Computed values

| Formula | Space group | Case | Method | Remark | Result | experiment |
|---|---|---|---|---|---|---|
| NiTe | R-3m | sheet, 1 layer | r2SCAN | - | E_vac − E_F 4.77 eV | - |
| TiSiC2 | #156 | As dopant on a C site (site 6 of 6), substituted fraction x = 1/18 | MACE-MPA-0 (machine-learned potential) | - | ΔE_sub 0.41 eV | - |
| LaIrSi3 | I4mm | neutral La vacancy, 25-atom cell, from the pure elements | PBEsol | - | E_form 4.75 eV | - |
| t-HfO2 | - | (100) slab, slab thickness = 8.9 Å | LAK | doubtful: it includes the strain energy of another functional's geometry | surface formation energy 1.75 J m⁻² | - |
| Ni6AuCu2Sn3 | P-3m1 | (10-10) surface, 10.9 Å film | PBE | - | E_vac − E_F 4.53 eV | - |
| CaCdBr4 | #10 | two-dimensional crystal, 1 monolayer | r2SCAN+D3(BJ)-ATM | - | CBM depth below vacuum 3.72 eV | - |
| AuCuSn2 | Pnnm | - | optB88-vdW | - | calculated band gap E_g 0.00 eV | - |
| ordered Si0.5Ge0.5 | #6 | - | PBE | - | length of lattice vector a 6.855 Å; lattice constant b 3.965 Å; lattice parameter c 9.693 Å; β (conventional cell) 90.06 deg | - |
| cubic BaCl2 | #225 | (110) slab, slab thickness = 15.5 Å | HSEsol | - | calculated band gap E_g 5.96 eV | - |
| HfSn2S2Se4 | #8 | - | r2SCAN+D3(BJ) | - | calculated band gap E_g 0.62 eV | - |
| monoclinic CoGe | - | (100) slab, slab thickness = 11.6 Å | LDA | - | calculated band gap E_g 0.00 eV | bulk CoGe (P213): band gap = 0 eV (metallic, no gap) |
| Ga3AlAs3Sb | #8 | - | PBEsol | - | frequency of the lowest Γ-point optical mode (negative values denote imaginary frequencies) 50.48 cm^-1 | - |
| CaMnO3 | #62 | (100) slab, slab thickness = 5.3 Å | LDA | not the ground state | calculated band gap E_g 0.53 eV | bulk CaMnO3 (Pnma): optical gap = 1.55 eV (at room temperature, from the onset of optical conductivity) |
| rock-salt CaO | #225 | (110) slab, slab thickness = 8.6 Å | PBE+D3(BJ) | doubtful: it includes the strain energy of another functional's geometry | surface formation energy 1.87 J m⁻² | CaO (Fm-3m): mean surface energy = 1.3 J/m² |
| ordered GaAs0.5P0.5 | #8 | (010) slab, slab thickness = 17.6 Å | r2SCAN | - | calculated band gap E_g 1.46 eV | bulk GaAs0.5P0.5 (alloy, F-43m): band gap = 2.0 eV (300 K) |
| ordered GeS0.5Se0.5 | #6 | - | GLLB-SC | - | calculated band gap E_g 1.59 eV | GeS0.5Se0.5 (alloy, Pnma): band gap = 1.28 eV (optical absorption) |
| Al2PAs | Cm | Ge substituting for As (site 2 of 2), 1 in 12 | PET-MAD-S 1.6 (machine-learned potential) | - | ΔE_sub 2.14 eV | - |
| SiP | #12 | two-dimensional crystal, 2L | r2SCAN | - | CBM depth below vacuum 3.99 eV | - |
| hcp Cd | #194 | (0001) slab, slab thickness = 16.9 Å | PBEsol | - | ⟨d_NN⟩ 2.939 Å; slab thickness between the outermost nuclei 14.04 Å; closest atom–atom distance 2.939 Å | - |
| PtCoNi2Al4 | P4mm | - | PBE | - | electronic DOS in a window of about ±0.4 eV centered on the Fermi energy 0.443 states/eV per atom; spin polarization P close to the Fermi level 4.99 %; largest atomic spin magnetic moment 0.509 μ_B; mixing energy relative to PtNi3Al4 and PtCo3Al4 in the P4/mmm structure -0.244 meV per atom | - |
| CoZnOS | #156 | (11-20) slab, slab thickness = 5.2 Å | LDA | - | net magnetization 0.75 μB per atom | - |
| As2SSe2 | #8 | two-dimensional crystal, 1 monolayer | MACE-MPA-0+D3(BJ) (machine-learned potential) | - | enthalpy of formation -0.07 eV/atom | - |
| NaCl-type InSe | - | (110) slab, slab thickness = 4.2 Å | PBE | - | E_vac − E_F 4.95 eV | InSe (R3m): work function = 4.5 eV ((001) face, XPS secondary-electron cutoff) |
| Ca3BN3 | #123 | (110) slab, slab thickness = 10.1 Å | HSE06@PBE | - | calculated band gap E_g 1.77 eV | - |
| Sc2InAl2N5 | #12 | - | PBEsol | - | closest atom–atom distance 2.047 Å | - |
| zinc-blende GaN | - | (110) slab, slab thickness = 11.1 Å | PBE+D3(BJ) | - | ionisation energy 5.75 eV | GaN (P63mc): ionisation energy = 7.5 eV (p-type; sum of electron affinity and band gap) |
| NbMoSe3Te | #156 | neutral Se monovacancy (site 2 of 3), biaxially strained by +0.8% in the (0001) plane (ordered-cell indices), supercell of 24 atoms | rev-vdW-DF2 | doubtful | electronic DOS in a window of about ±0.4 eV centered on the Fermi energy 0.343 states/eV per atom | - |
| ordered In0.5Al0.5Sb | #156 | Ge dopant on an Al site, -1% biaxial strain in the (0001) plane, 1/9 doping | PBE | - | calculated energy gap between occupied and unoccupied states 0.000 eV | - |
| rhombohedral BN | - | two-dimensional crystal, 2L | vdW-DF2 | - | effective mass of electrons 0.53 m_e | - |
| NaAlGe | #129 | (100) slab, slab thickness = 6.3 Å | PBE | - | ⟨d_NN⟩ 2.764 Å; slab thickness between the outermost nuclei 4.580 Å; closest atom–atom distance 2.517 Å | - |
| CdScInO4 | R3m | neutral Cd vacancy, 28-atom cell, from the pure elements | PBE | - | E_form 5.07 eV | - |
| B20 PtAl | P213 | (001) surface, 7.3 Å film | SevenNet-0 (machine-learned potential) | - | surface formation energy 1.07 J m⁻² | - |